{"formula": "4H-tin disulfide", "sg": "P63mc", "case": "+2% biaxial (0001) strain at constant perpendicular cell length", "xc": "LMBJ", "computed lowest direct bandgap [eV]": 2.336, "observed": "unstrained SnS2 (CdI2 type (C6), P-3m1): smallest direct gap 2.88 eV (direct transition, optical absorption)"}
{"formula": "Ag2GeS3", "sg": "Cc", "case": "+1% biaxial strain in the (010) plane", "xc": "HSE03", "computed lowest direct bandgap [eV]": 1.356, "observed": "unstrained Ag2GeS3 (Cmc21): smallest direct gap 2.13 eV (powder, UV-vis diffuse reflectance)"}
{"formula": "BaSr4S5", "sg": "I4/mmm", "xc": "evGW@r2SCAN", "computed lowest direct bandgap [eV]": 4.263}
{"formula": "Cd2MgO3", "sg": "P-3m1", "xc": "DFT-PBEsol", "computed lowest direct bandgap [eV]": 0.612}